Calculations on Gd1 S3 Sc1 [Pnma, no. 62] with r²SCAN0 yield a computed smallest direct gap of 3.88 eV. In experiments on it, the band gap is 2.1 eV (optical band gap).
Calculations on cubic calcium titanate with GGA-PBEsol yield a computed smallest direct gap of 2.33 eV. Experiment gives CaTiO3 (orthorhombic perovskite, Pnma) a smallest direct gap of 3.5 eV (Gamma-Gamma, approximate).
With QSGW with the vertex, we obtain for B3 aluminum arsenide (on the r2SCAN structure) a computed smallest direct gap of 3.19 eV. When AlAs (F-43m) is measured, the smallest direct gap is 3.13 eV (Γ point).
With QSGW, we obtain for tetragonal thallium monoselenide [I4/mcm, no. 140] (on the r2SCAN+rVV10 structure) a computed smallest direct gap of 1.65 eV. In experiments on it, the smallest direct gap is 0.99 eV (in the basal plane, polarised optical measurement).
With B3LYP, we obtain for beta-gallium(II) sulfide [P6$_{3}$/mmc, no. 194] (remark: it relaxed far from the starting structure) a computed smallest direct gap of 3.36 eV. As measured, GaS (P63/mmc) has a smallest direct gap of 3.05 eV.
With CAM-B3LYP, we obtain for olivine-type Cd2GeO4 [Pnma] (on the r2SCAN structure) a computed smallest direct gap of 5.84 eV.
Calculations on K2Mg(CO3)2 [R-3m] with BEEF-vdW yield a computed smallest direct gap of 4.29 eV.
With r²SCANh, we obtain for Ag3 Cu1 S2 [I4$_{1}$/amd, no. 141] (on the r2SCAN structure) a computed smallest direct gap of 1.01 eV. In experiments on it, the band gap is 1.05 eV (room-temperature tetragonal, powder, 300 K, diffuse reflectance).
With optB88-vdW, we obtain for Ag7 As1 S6 [P2$_{1}$3, no. 198] a computed smallest direct gap of 0.38 eV.
Calculations on Cs2HgSn3Se8 [P212121] with GGA-PBE yield a computed smallest direct gap of 1.22 eV. As measured, Cs2HgSn3Se8 (P212121) has a band gap of 1.96 eV (orthorhombic).
With r²SCAN+rVV10, we obtain for rutile manganese(II) fluoride [P4$_{2}$/mnm, no. 136] a computed smallest direct gap of 2.95 eV. As measured, MnF2 (P42/mnm) has a band gap of 9.0 eV (rutile).
Calculations on corundum-type chromia with HSE yield a computed smallest direct gap of 4.59 eV. In experiments on Cr2O3 (corundum, R-3c), the smallest direct gap is 3.2 eV (film, 300 K, UV-Vis-IR absorption).